First-principles data

Within PBE+D3(BJ), In₃NAs₂ (space group I4̄m2, tetragonal) is found to have a C44 of 32.20 GPa, a Poisson's ratio from the Hill-averaged bulk and shear moduli of 0.328, a Vickers hardness (empirical model) of 4.016 GPa, a polycrystalline longitudinal elastic wave velocity vl of 4.197 km s⁻¹, a transverse sound velocity vt of the polycrystalline aggregate of 2.125 km s⁻¹ and a Debye temperature derived from elastic moduli of 246.3 K.
Within PBE, B2 cobalt aluminide (space group Pm3̄m, cubic) is found to have a C44 of 142.0 GPa, a Poisson's ratio from the Hill-averaged bulk and shear moduli of 0.249, a polycrystalline longitudinal elastic wave velocity vl of 7.306 km s⁻¹, a transverse sound velocity vt of the polycrystalline aggregate of 4.223 km s⁻¹ and a Debye temperature derived from elastic moduli of 615.4 K. Experimentally, it has a Debye temperature of 630 K (calorimetric, adiabatic low-temperature calorimetry).
Within PET-OMat-S+D3(BJ) (machine-learned potential), CdI2-type magnesium bromide (space group P3̄m1, trigonal) is found to have a C44 of 5.34 GPa and a Poisson's ratio from the Hill-averaged bulk and shear moduli of 0.291.
Within PET-OMat-S+D3(BJ) (machine-learned potential), ordered Hf₀.₂₅Zr₀.₇₅S₀.₂₅Se₁.₇₅ (space group P3m1, trigonal) is found to have a C44 of 17.50 GPa.
Within RPBE, Ru (ruthenium) (space group Fm3̄m, cubic) is found to have a C44 of 237.1 GPa, a Poisson's ratio from the Hill-averaged bulk and shear moduli of 0.240, a polycrystalline longitudinal elastic wave velocity vl of 6.652 km s⁻¹, a transverse sound velocity vt of the polycrystalline aggregate of 3.892 km s⁻¹ and a Debye temperature derived from elastic moduli of 533.2 K. In experiments on Ru (hcp, P63/mmc), the Poisson's ratio is 0.25 (298 K, annealed), the longitudinal speed of sound is 6534 m/s and the transverse speed of sound is 3740 m/s. In experiments on Ru (hexagonal, P63/mmc), the Debye temperature is 600 K.
Al₄Ga₂NAs₅ (space group P3m1, trigonal) was studied in PET-OMAD-S (machine-learned potential), where its C44 equals 31.60 GPa.
FeMn₂CSn (space group P4/mmm, tetragonal) was studied in SevenNet-0 (machine-learned potential), where its C44 equals 34.71 GPa.
Pt₄Mn (space group I4/mmm, tetragonal) was studied in PET-OMat-S (machine-learned potential), where its C44 equals 79.98 GPa, its Poisson's ratio from the Hill-averaged bulk and shear moduli equals 0.327, its polycrystalline longitudinal elastic wave velocity vl equals 3.692 km s⁻¹, its transverse sound velocity vt of the polycrystalline aggregate equals 1.873 km s⁻¹ and its Debye temperature derived from elastic moduli equals 252.4 K.
Ge₅HfN₈ (space group I4̄, tetragonal) was studied in PET-MAD-S 1.6 (machine-learned potential) (remark: doubtful: the cell is unstable against strain in DFT), where its C44 equals 111.8 GPa and its Poisson's ratio from the Hill-averaged bulk and shear moduli equals 0.332.
ordered Hf₁.₅Ti₁.₅Al₃C₅ (space group P3̄m1, trigonal) was studied in PET-OMat-S (machine-learned potential), where its C44 equals 154.3 GPa, its Poisson's ratio from the Hill-averaged bulk and shear moduli equals 0.204, its polycrystalline longitudinal elastic wave velocity vl equals 7.820 km s⁻¹, its transverse sound velocity vt of the polycrystalline aggregate equals 4.771 km s⁻¹ and its Debye temperature derived from elastic moduli equals 697.1 K.
PdNi₂ (space group P6̄m2, hexagonal) was studied in SevenNet-l3i5 (machine-learned potential), where its C44 equals 56.05 GPa, its Poisson's ratio from the Hill-averaged bulk and shear moduli equals 0.359, its polycrystalline longitudinal elastic wave velocity vl equals 5.284 km s⁻¹, its transverse sound velocity vt of the polycrystalline aggregate equals 2.481 km s⁻¹ and its Debye temperature derived from elastic moduli equals 357.8 K.
Ni₃Fe₂Mn (space group P4/mmm, tetragonal) was studied in MACE-MPA-0 (machine-learned potential), where its C44 equals 119.3 GPa, its Poisson's ratio from the Hill-averaged bulk and shear moduli equals 0.265, its polycrystalline longitudinal elastic wave velocity vl equals 5.500 km s⁻¹, its transverse sound velocity vt of the polycrystalline aggregate equals 3.111 km s⁻¹ and its Debye temperature derived from elastic moduli equals 456.4 K.